DFT results

## monoclinic TaLi<sub>2</sub>SbN<sub>4</sub> (C2/m)
HSE06 results
calculated lowest direct band-gap energy E<sub>dir</sub>: 2.050 eV

## chalcopyrite magnesium germanium arsenide, (110) surface plane, d<sub>slab</sub> = 6.3 Å
HSE06 results
electron affinity χ: 4.55 eV

## tetragonal HgZn<sub>2</sub>SeTe<sub>2</sub> (I-4m2)
PBEsol results
a: 4.282 Å
unit-cell edge length c: 18.25 Å

## willemite-II silicon nitride (I-43d), neutral silicon vacancy, supercell of 28 atoms
HSE06 results
calculated largest spacing between adjacent energy levels near the Fermi level: 3.056 eV
calculated HOMO-LUMO gap: 1.453 eV
total magnetization of the cell: 4 μB
max. atomic spin moment m<sub>s</sub>: 0.526 μB
expt.: undoped Si3N4 (amorphous): band gap = 5.0 eV (298 K)

## trigonal Si<sub>6</sub>GeC<sub>5</sub> (P31m)
PBE+D3 results
calculated largest spacing between adjacent energy levels near the Fermi level: 1.565 eV
calculated HOMO-LUMO gap: 1.565 eV

## tetragonal TaInSrBaO<sub>6</sub> (I4/mmm)
MACE-MPA-0 (machine-learned potential) results
shear modulus (VRH average): 73.73 GPa
modulus of elasticity (Hill average): 188.6 GPa
maximum zone-centre phonon frequency ω<sub>max</sub> of the modelled cell: 791.9 cm-1

## HfTiO4 (I-4m2)
PBE results
formation energy per atom: -3.30 eV per atom
expt.: HfTiO4 (orthorhombic alpha-PbO2 type, disordered, Pbcn): formation enthalpy = -2034 kJ/mol (powder, 298 K, oxide-melt solution calorimetry with tabulated oxide enthalpies)

## monoclinic Bi<sub>4</sub>SSe<sub>5</sub> (Pm)
PBE+D3(BJ) results
formation energy per atom: -0.40 eV per atom

## rock salt indium nitride, (001) surface plane, d<sub>slab</sub> = 4.7 Å
PBEsol results
average distance from each atom to its closest neighbor: 2.294 Å
film thickness (nucleus to nucleus): 2.320 Å
minimum interatomic distance: 2.294 Å

## monoclinic Bi<sub>2</sub>SbGaTe<sub>6</sub> (Cm), sheet, number of layers: 1
r2SCAN+rVV10 results
remark: doubtful
electron affinity χ: 4.81 eV

## FeMnP<sub>2</sub>Te<sub>6</sub>, sheet
LDA results
average DOS within approximately ±0.4 eV of the Fermi level: 0.730 states/eV per atom
spin polarisation of the electronic states near the Fermi level: -25.69 %
max. atomic spin moment m<sub>s</sub>: 2.622 μB

## tetragonal CuNi<sub>2</sub>Co (P4mm), (110) surface plane, d<sub>slab</sub> = 7.1 Å
PET-OMat-S (machine-learned potential) results
surface energy: 2.26 J m⁻²